Simulation summary

According to r2SCAN, trigonal Ta2WC3 in P-3m1, no. 164 has a D(EF) of 0.384 states/eV per atom.
According to HSE06@PBE, rhombohedral BaCaF2Cl2 in R-3m, no. 166 (on the lattice of BaSrF2Cl2) has a theoretical bandgap of 5.6 eV.
According to PBEsol, rhombohedral Y2Sc3N5 in R-3m, no. 166 (-3% uniaxial strain along [0001], other dimensions held) has a mean nearest-neighbour distance of 2.275 Å, a shortest N nearest-neighbour distance of 2.255 Å and a longest N bond length in the first coordination shell of 2.348 Å.
According to MACE-MPA-0 (machine-learned potential), chalcopyrite CuGaSe2 (+0.5% uniaxial strain along [110]) has a cell volume per atom of 23 Å^3/atom. In experiments on unstrained CuGaSe2 (I-42d), the volume is 21.76 Å³/atom (293 K, diffraction).
At the MACE-MPA-0 (machine-learned potential) level, orthorhombic Sn3GeSe4 in Imma, no. 74 (remark: doubtful: the cells may differ in a second way, such as a distortion that only some of them made, so their differences needn't come from the stated change) shows a configurational energy (P4/mmm ordering taken as zero) of -2.585 meV/atom.
At the SCAN level, Ni in Im-3m shows a density of states within about 0.2 eV of the Fermi energy of 0.992 states/eV per atom, a Fermi velocity averaged over the Fermi surface of 4.324 10⁵ m/s, a spin polarisation near the Fermi level of -69.53 %, a max. atomic spin moment ms of 0.752 Bohr magnetons and an energy relative to fcc of 138.1 meV/atom. When Ni (Fm-3m) is measured, the ordered moment is 0.6 μB (for Ni, reduced to saturation at 0 K).
According to r2SCAN, tetragonal CeLaCo2Si2 in P4mm, no. 99 has a max. atomic spin moment ms of 0.680 Bohr magnetons.
According to rVV10, rhombohedral Sc2InGaSe6 in R3, no. 146 (+1% biaxial strain in the (0001) plane) (remark: doubtful: the gap is so narrow that the bands may be inverted) has a conduction-band effective mass of 0.44 m₀.
According to PBE, tetragonal Pb3HfNb2O9 in P4/mmm, no. 123 has a cell volume per atom of 14 Å^3/atom.
At the r2SCAN level, orthorhombic Ta2V3Mo3 in Pmm2, no. 25 shows a theoretical bandgap of 0.0 eV.
At the PBEsol level, monoclinic LuScTi2O7 in C2/c, no. 15 (remark: doubtful) shows a conduction-band effective mass of 3.69 m₀.
At the rSCAN level, monoclinic Sn3GeO8 in P2, no. 3 (+1% uniaxial strain along [010]) (remark: doubtful) shows a directionally averaged hole effective mass (harmonic mean) of 2.530 m₀.